First-principles data

compound & space group & system & method & remark & result & observed \\
\hline
Li$_{4}$B$_{4}$C$_{4}$H & Cm & - & r²SCAN & - & E$_{f}$ -0.3 eV atom⁻¹ & - \\
La2MgZrO6 & P21/c & - & r²SCAN & without LO-TO splitting & ω$_{max}$(Γ) 680 1/cm & - \\
MoCuO$_{4}$ & C2/c & - & r²SCAN+U & - & net magnetization 0.2 μB/atom & - \\
Y2Cu2O5 & Pnma & - & r²SCAN+U & - & compression modulus 117 GPa & - \\
Ta$_{3}$SiTe$_{6}$ & Pnma & - & r²SCAN+rVV10 & - & compression modulus 41 GPa & - \\
Y4As2Se3 & P-3m1 & - & r²SCAN+D4 & - & density ρ 5.08 g/cm3; decomposition energy ΔE$_{d}$ (compound minus competing phases) 100 meV atom⁻¹ & - \\
ZnGe$_{2}$F$_{6}$ & Pmn2$_{1}$ & - & HSE06 & - & computed energy gap 5.8 eV & - \\
CdSnO$_{4}$H$_{2}$ & C2/m & - & r²SCAN+rVV10 & - & net magnetization 0.0 μB/atom & - \\
LiMg4AlV4O10 & P-1 & - & r²SCAN+U & - & volume per atom 9 Å³ per atom & - \\
MnAl2 & C2/c & - & r²SCAN & - & net magnetization 0.0 μB/atom & - \\
PtZr & P6$_{3}$/mmc & - & r²SCAN & - & volume per atom 21 Å³ per atom & PtZr (Pm-3m): volume 18.13 Å³/atom (diffraction) \\
HfPb$_{2}$O$_{6}$ & P4$_{2}$/mnm & - & DD-r²SCANH with spin-orbit coupling & - & computed energy gap 2.6 eV & - \\
NbLa$_{2}$LiO$_{6}$ & P2$_{1}$/c & neutral vacant O site, μ_O at the O-rich limit & HSE06 & - & ΔE$_{f}$ 6.3 eV & - \\
In$_{2}$NH$_{2}$S$_{2}$F & C2/m & - & HSE06+D3 & - & volume per atom 15 Å³ per atom & - \\
Ga$_{5}$FeSc & P4/mmm & - & r²SCAN & - & largest atomic magnetic moment 1.98 Bohr magnetons; μ_0M_s 0.00 T; magnitude of the spin polarization at the Fermi level 0.00 %; energy advantage of parallel spin alignment over the best alternative arrangement -202 meV per magnetic atom & - \\
Nb6BiTe & Pm-3 & interstitial H & r²SCAN & - & M$_{tot}$(host cell + one H atom) − M$_{tot}$(host cell) 0.00 Bohr magnetons & - \\
Gd12Mg3Al10Si6O48 & R-3 & - & r²SCAN & - & E$_{f}$ -3.4 eV atom⁻¹ & - \\
Rh$_{2}$CaP & Cmcm & - & r²SCAN & - & density ρ 6.70 g/cm3; decomposition energy ΔE$_{d}$ (compound minus competing phases) -29 meV atom⁻¹; cohesive energy E$_{c}$ 5.04 eV atom⁻¹; DOS(E$_{F}$) 0.40 per eV per atom & - \\
InNb$_{2}$Sc$_{3}$B$_{8}$Sb & P3m1 & - & r²SCAN & - & computed energy gap 0.0 eV & - \\
VP$_{2}$O$_{6}$ & C2/c & - & r²SCAN+U & - & largest atomic magnetic moment 2.25 Bohr magnetons; μ_0M_s 0.00 T; energy advantage of parallel spin alignment over the best alternative arrangement -28 meV per magnetic atom & - \\
HgCuI$_{3}$ & C222$_{1}$ & - & r²SCAN+rVV10 & - & compression modulus 21 GPa & - \\
MoWSe$_{2}$S$_{2}$ & P-6m2 & - & a fit to the RPA's screening (on r²SCAN's bands) & - & range-separation parameter 1.36 Å⁻¹ & - \\
CsAuIn4 & P4/nmm & - & r²SCAN+rVV10 & - & weighted surface energy of the Wulff shape 0.29 J/m2; percentage of total facet area from the dominant form in the equilibrium morphology 62 %; flatness of the Wulff construction 3.16; elongation of the crystal's equilibrium form 1; ECS sphericity 0.74; nanoparticle formation energy (size 5 nm) -0.166 eV atom⁻¹ & - \\
WGaN$_{3}$ & Cc & - & r²SCAN & - & E$_{f}$ -0.3 eV atom⁻¹ & - \\